First-principles data

Ge₃O₈Sn₅ in Cm, No. 8
functional: LDA
CBM effective mass: 0.40 m₀

CoFePt in Imm2, No. 44, uniaxial strain ∥ [010]: +2%
functional: PBEsol
lattice parameter a: 2.616 Å
unit-cell edge length b: 3.639 Å
unit cell dimension c: 7.863 Å
density ρ: 13.74 g/cm3
average distance from each atom to its closest neighbor: 2.566 Å
shortest Pt nearest-neighbour distance: 2.578 Å

B₃Fe₂W in Amm2, No. 38
functional: r²SCAN
remark: doubtful: it includes the strain energy of another functional's geometry
formation enthalpy: -0.24 eV/atom

AgCd2AlS4 in Pmn21, +3% biaxial strain in the (001) plane
functional: MACE-MPA-0 (machine-learned potential)
volume: 25.0 A^3/atom

Fe₂Ni in Fm3̄m, No. 225
functional: r²SCAN+rVV10
formation enthalpy: 0.43 eV/atom

spinel CuRh₂Se₄
functional: PBE
remark: doubtful: the average over energy may be far from the value at the Fermi level itself, and can even change the other way
DOS near EF (about ±0.4 eV): 0.444 states/eV per atom

Ba₂O₆TaTi in P4/mmm, No. 123, [100]–[001] shear strain: +1.12%
functional: LDA
DOS near EF (about ±0.2 eV): 0.229 states/eV per atom

MgS in P6₃mc, No. 186, +1.2% isotropic strain within the (0001) plane
functional: HSE06@PBE
computed band gap Eg: 4.47 eV

BeP₂SSc₂ in P6̄m2, No. 187
functional: SCAN
volume: 21.2 A^3/atom

BaPS₃ in P2₁/c, No. 14
functional: r²SCAN
CBM effective mass: 1.15 m₀

MoSe₂V in P3̄m1, No. 164
functional: PBEsol
remark: doubtful
DOS near EF (about ±0.2 eV): 0.932 states/eV per atom
average electron speed at the Fermi level: 3.693 10⁵ m/s

B1 ClLi, +1% isotropic strain within the (001) plane
functional: PBE
volume: 17.4 A^3/atom
experiment: unstrained ClLi (Fm-3m): volume 17.00 Å³/atom (diffraction)

Co₂Gd₄In₅ in P2/m, No. 10
functional: PBE+U
volume: 24.4 A^3/atom

BiLi₂NbO₆ in R3̄, No. 148, +2.25% isotropic strain within the (0001) plane
functional: PBE
CBM effective mass: 0.73 m₀

maricite-type AgMnO₄V
functional: r²SCAN
net magnetic moment μ: 0.00 μB/atom

hcp Mg in P63/mmc, -2.4% biaxial strain in the (11-20) plane
functional: PET-OMAD-S (machine-learned potential)
volume: 21.8 A^3/atom
experiment: unstrained Mg (P63/mmc): volume 23.79 Å³/atom (diffraction)

HfTa in I41/amd
functional: PBE
density ρ: 14.95 g/cm3
average distance from each atom to its closest neighbor: 2.960 Å
lattice parameter a: 6.838 Å
unit cell dimension c: 6.829 Å

As₂Ga₄NP in R3m, No. 160
functional: PBE+D3
DOS near EF (about ±0.2 eV): 0.065 states/eV per atom

N₅Nb₂Zr₃ in R3̄m, No. 166
functional: LDA
remark: doubtful: it includes the strain energy of another functional's geometry
formation enthalpy: -1.87 eV/atom

S₂Te₂WZr in P6̄m2, No. 187, +0.5% isotropic strain within the (0001) plane
functional: PBE
DOS near EF (about ±0.2 eV): 0.493 states/eV per atom

Cr3Au9B5 in Amm2
functional: PBE
volume: 14.4 A^3/atom

CGe₂Si₂Zr in P3m1, No. 156
functional: PET-OMat-S (machine-learned potential)
volume: 16.8 A^3/atom

Al₂As₃Ga in Imm2, No. 44, -3.6% uniaxial deformation along [100], cell otherwise fixed
functional: PBEsol
hole effective mass mh* harmonically averaged over directions: 0.195 m₀
strain energy per atom: 13.19 meV atom⁻¹
uniaxial normal stress (compression negative): -5.225 GPa

IIn₂Sb in P6̄m2, No. 187
functional: LDA
formation enthalpy: -0.13 eV/atom

calcite BLuO₃ in R3̄c, No. 167, at the lattice parameters of InBO₃
functional: PBE
lowest zone-center optical phonon frequency (negative if imaginary): 82.14 cm⁻¹
average high-frequency dielectric constant: 3.491
zero-frequency electronic refractive index (directional average): 1.869
Δn (ne − no): -0.102

Cd3ZnS4 in P-43m
functional: PBEsol
remark: doubtful
static relative permittivity: 9.7

ZnGeCl6, sheet
functional: PBE0@PBE
computed band gap Eg: 4.67 eV

CdS₂Sn in P4/mmm, No. 123
functional: rVV10
computed band gap Eg: 0.00 eV

BaO₆PbZr₂ in Pmm2, No. 25, [001]–[100] shear strain: +6.75%
functional: HSE06@PBE
computed band gap Eg: 4.97 eV

Mn₃NRh in Pm3̄m, No. 221
functional: PBE
remark: doubtful
volume: 10.7 A^3/atom

Hf₂O₈TiZr in C222, No. 21, (001)-plane biaxial strain: +1.5%, cell clamped out of plane
functional: r²SCAN
strain energy per atom: 7.373 meV atom⁻¹
mean in-plane stress (negative in compression): 5.697 GPa

2H-S₂W in P6₃/mmc, No. 194
functional: PBE
hole effective mass mh* harmonically averaged over directions: 0.683 m₀
experiment: S2W (single-layer 2H, P63/mmc): hole mass 0.45 m_e (monolayer, doped, 85 K, ARPES)